ordered W0.5Mo0.5 in No. 65, +2% biaxial strain in the (010) plane | DFT (r2SCAN) (remark: doubtful) | strain energy: 17.70 meV per atom
FeCoNi in No. 44, +1% uniaxial strain along [100] | MEAM (force field) | V/N: 11.4 Å³/atom
GaAl4As5 in Imm2, +1% uniaxial strain along [001] | DFT (LDA) | distance from Al to its farthest first-shell neighbor: 2.447 Å | mean transverse strain ε_trans: -0.328 %
TiMoTe4, sheet | DFT-PBEsol | electron work function: 4.83 eV
HfZr2SnO8 in No. 115 | DFT-PBE | V/N: 11.6 Å³/atom
orthorhombic perovskite potassium niobate, started as Amm2 | DFT-PBE | V/N: 13.4 Å³/atom [measured: volume 12.94 Å³/atom (diffraction)]
ordered In0.5Al0.5N in No. 156, +1% biaxial strain in the (0001) plane | DFT (LDA) (remark: without LO-TO splitting) | ω_max(Γ): 711 cm^-1
Na3Sb (sodium antimonide) in No. 25 | DFT-PBE | V/N: 28.9 Å³/atom [measured: Na3Sb (P63/mmc): volume 29.48 Å³/atom (diffraction)]
SrBaRu2O6 in Fm-3m, at 2 GPa | DFT-PBE | mean density of states in a window of roughly ±0.2 eV centred on EF: 0.499 states/eV per atom | degree of spin polarisation around EF: 3.58 % | max. atomic spin moment ms: 1.175 Bohr magnetons
HfVMo2N4 in Pmm2, on the lattice of HfZrMo2N4 | DFT-PBEsol | calculated energy gap: 0.00 eV
Pb2HfSnO6 in Pmm2 | DFT-PBEsol | harmonic average of the effective mass of holes over crystal directions: 0.635 m0
Ba2LaRuO6 in No. 148, at 5 GPa | MACE-MPA-0 (machine-learned potential) | V/N: 15.5 Å³/atom [measured: Ba2LaRuO6 (P-1) at ambient pressure: volume 15.59 Å³/atom (diffraction)]
L12 Pt3Mn in No. 221, on the lattice of Pt3Zn | DFT-PBE | mean nearest-neighbour (NN) spacing: 2.778 Å | mean distance between the manganese site and the 12 closest atoms: 2.778 Å
ordered GeS0.25Se0.75 in No. 9 | HSE06@PBE | calculated energy gap: 1.18 eV [measured: GeS0.25Se0.75 (alloy, Pnma): band gap 1.27 eV (nanostructure, diffuse reflectance)]
SnCuPF in No. 123 | DFT-PBE (remark: without LO-TO splitting) | ω_max(Γ): 365 cm^-1
Pb5C2Ge2Sn in No. 160 | DFT (r2SCAN) | ρ: 8.549 g/cc | mean nearest-neighbour (NN) spacing: 2.558 Å | length of lattice vector a: 3.615 Å | c: 68.18 Å | average distance from the Pb site to the atoms in its nearest-neighbour shell: 2.564 Å
Ba2Mn2CuO5 in No. 65 | PBE+U | max. atomic spin moment ms: 4.220 Bohr magnetons
Zn2As2O7 (zinc pyroarsenate) in No. 12, -1.2% biaxial strain in the (010) plane | DFT-PBE | effective mass of electrons: 0.27 m0
CaMoO3 in No. 63 | revPBE | mean density of states in a window of roughly ±0.2 eV centred on EF: 0.445 states/eV per atom
CsNaSe in No. 216 | DFT (r2SCAN) | calculated energy gap: 1.96 eV
columbite-type tin dioxide | DFT-PBEsol | effective mass of electrons: 0.17 m0 [measured: SnO2 (P42/mnm): electron mass 0.3 m_e (density-of-states)]
Pd2CoPtGe4 in No. 6 | MACE-MPA-0 (machine-learned potential) | B0: 135 GPa
Si2GeO6 in C222, +1.6% biaxial strain in the (001) plane | rigid-ion Morse (force field) | strain energy: 3.064 meV per atom | mean biaxial stress (tension positive): 2.049 GPa
In2B3NAs4 in No. 160 | DFT-PBE | calculated energy gap: 0.00 eV